DFT results

CaCeFe2O6 (R32) (pressure: 2 GPa) was studied in GGA-PBEsol, where its volume equals 11 Å³/atom.
ordered Cd0.5Hg0.5S0.5Se0.5 (P3m1) (+1.5% [11-20] uniaxial strain) was studied in DFT-LDA, where its volume equals 26 Å³/atom.
MoRu (P-6m2) was studied in GGA-PBE, where its volume equals 15 Å³/atom.
Within GGA-PBEsol, PtPdTe2Se2 (P3m1) is found to have a volume of 22 Å³/atom.
Within GGA-PBE, Sr3Co2Ga6 (Immm) is found to have a volume of 22 Å³/atom.
Within SevenNet-l3i5 (machine-learned potential), Al2SnO5 (P-1) (-1.6% biaxial strain parallel to (001)) is found to have a volume of 11 Å³/atom.
Within GFN1-xTB (tight binding), beta-Si3N4 (P63/m) (at 2 GPa) is found to have a volume of 11 Å³/atom. As measured, Si3N4 (P63/m) at ambient pressure has a volume of 10.39 Å³/atom (200 K, diffraction).
Mg6S5Se (P3m1) was studied in DFT-LDA, where its volume equals 23 Å³/atom.
Within MACE-MPA-0 (machine-learned potential), Ag4WO4 (I4/mmm) is found to have a volume of 15 Å³/atom.
Within MACE-MPA-0 (machine-learned potential), B2 CoFe (Pm-3m) (at 12 GPa) is found to have a volume of 11 Å³/atom. Measurements on CoFe (Pm-3m) at ambient pressure find a volume of 11.66 Å³/atom (diffraction).
Within DFT-LDA, IrCo3Si4 (Pm) is found to have a volume of 12 Å³/atom.
Within GGA-PBE, face-centered cubic Pt is found to have a volume of 16 Å³/atom. As measured, it has a volume of 15.09 Å³/atom (diffraction).